DFT results

rhombohedral NaLaSSe (space group R3m, rhombohedral) / DFT (PBEsol) (remark: without LO-TO splitting) / top zone-centre optical mode: 218 1/cm
B3AlNSb3 (space group R3m) / DFT (r2SCAN) (remark: without LO-TO splitting) / top zone-centre optical mode: 828 1/cm
tetragonal ordered W1.5Mo0.5Ru (space group P4/mmm, tetragonal) / MACE-MPA-0 (machine-learned potential) (remark: without LO-TO splitting) / top zone-centre optical mode: 196 1/cm
BaS3 (space group Aea2) / PBEsol+D3 (remark: without LO-TO splitting) / top zone-centre optical mode: 463 1/cm
hexagonal Mo4InC2As (space group P-6m2, hexagonal) / PET-OMAD-S (machine-learned potential) (remark: without LO-TO splitting) / top zone-centre optical mode: 622 1/cm
hexagonal LaGaAl (space group P-6m2, hexagonal) / WC (remark: without LO-TO splitting) / top zone-centre optical mode: 330 1/cm
MoSi2-type Ti2Pd (space group I4/mmm) / rev-vdW-DF2 (remark: without LO-TO splitting) / top zone-centre optical mode: 312 1/cm
rhombohedral ordered Si0.5Ge0.1Sn0.4 (space group R3m, rhombohedral), at 1 gigapascals / MACE-MPA-0 (machine-learned potential) (remark: without LO-TO splitting) / top zone-centre optical mode: 408 1/cm
triclinic RbLi2BiBr3Cl3 (space group P1, triclinic), biaxial ε∥ = -1%, (100) plane / DFT (PBEsol) (remark: without LO-TO splitting) / top zone-centre optical mode: 287 1/cm
rhombohedral Pb3Hg2Se5 (space group R3m, rhombohedral) / PET-OMAD-S (machine-learned potential) (remark: without LO-TO splitting) / top zone-centre optical mode: 176 1/cm
tetragonal Mg2SiGeBi4 (space group I-4, tetragonal), in the Mg2SiGeSb4 lattice / DFT (PBEsol) (remark: without LO-TO splitting) / top zone-centre optical mode: 327 1/cm
Mg4S2SeTe (space group Amm2) / DFT (PBEsol) (remark: without LO-TO splitting) / top zone-centre optical mode: 332 1/cm
tetragonal TiRh2Al (space group P4/mmm, tetragonal) / hybrid DFT (HSE06) (remark: without LO-TO splitting) / top zone-centre optical mode: 372 1/cm
Y3Ni2O6 (space group I4/mmm) / MACE-MPA-0 (machine-learned potential) (remark: without LO-TO splitting) / top zone-centre optical mode: 486 1/cm
BaMgBiF (space group P4/nmm), -2% biaxial strain in the (001) plane / r²SCAN+D3(BJ) (remark: without LO-TO splitting) / top zone-centre optical mode: 284 1/cm
rhombohedral La2PtAu (space group R3m, rhombohedral) / PET-MAD-S 1.6 (machine-learned potential) (remark: without LO-TO splitting) / top zone-centre optical mode: 132 1/cm
cubic LaCu4In (space group F-43m, cubic), +2% (001) biaxial strain, out-of-plane dimension fixed / DFT (PBEsol) (remark: without LO-TO splitting) / top zone-centre optical mode: 206 1/cm
monoclinic ScAgSSe (space group Cm, monoclinic), biaxial ε∥ = -3%, (010) plane / DFT (r2SCAN) (remark: without LO-TO splitting) / top zone-centre optical mode: 317 1/cm
monoclinic RbLiCd3O4 (space group Cm, monoclinic) / DFT (PBEsol) (remark: without LO-TO splitting) / top zone-centre optical mode: 502 1/cm
orthorhombic MgZr3Pt2CuAl2 (space group Amm2, orthorhombic) / PET-OMat-S (machine-learned potential) (remark: without LO-TO splitting) / top zone-centre optical mode: 295 1/cm
orthorhombic H5NCl2 (space group Imm2, orthorhombic) / PET-MAD-S 1.6+D3(BJ) (machine-learned potential) (remark: without LO-TO splitting) / top zone-centre optical mode: 3226 1/cm
RuNiAl2 (space group Cmmm) / MACE-MPA-0 (machine-learned potential) (remark: without LO-TO splitting) / top zone-centre optical mode: 402 1/cm
trigonal InAl3N2As2 (space group P3m1, trigonal), at 5 gigapascals / hybrid DFT (HSE06) (remark: without LO-TO splitting) / top zone-centre optical mode: 731 1/cm
hexagonal Pt5Sn (space group P-62m, hexagonal) / DFT (r2SCAN) (remark: without LO-TO splitting) / top zone-centre optical mode: 172 1/cm
cubic K3TaS4 (space group I-43m, cubic) / DFT (LDA) (remark: without LO-TO splitting) / top zone-centre optical mode: 425 1/cm
LiAu2Si (space group Fm-3m) / hybrid DFT (HSE06) (remark: without LO-TO splitting) / top zone-centre optical mode: 358 1/cm
cubic Au3In (space group Pm-3m, cubic) / vdW-DF (remark: without LO-TO splitting) / top zone-centre optical mode: 129 1/cm
tetragonal Ba2NbS2Se2 (space group I4/mmm, tetragonal) / hybrid DFT (HSE06) (remark: without LO-TO splitting) / top zone-centre optical mode: 358 1/cm
Cd2HgS2Te (space group P3m1) / BEEF-vdW (remark: without LO-TO splitting) / top zone-centre optical mode: 266 1/cm
rhombohedral FeCo4 (space group R-3m, rhombohedral), in the IrCo4 lattice / DFT (r2SCAN) (remark: without LO-TO splitting) / top zone-centre optical mode: 276 1/cm
monoclinic ZnMoSe4 (space group P2/c, monoclinic) / PET-MAD-S 1.6 (machine-learned potential) (remark: without LO-TO splitting) / top zone-centre optical mode: 280 1/cm
rhombohedral ordered GaSe0.5S0.5 (space group R3m, rhombohedral), +1% [1-100] uniaxial strain / rVV10 (remark: without LO-TO splitting) / top zone-centre optical mode: 321 1/cm [experiment: unstrained GaSe0.5S0.5 (alloy, layered hexagonal, P63/mmc): highest zone-centre phonon 340 cm⁻¹ (Raman spectroscopy)]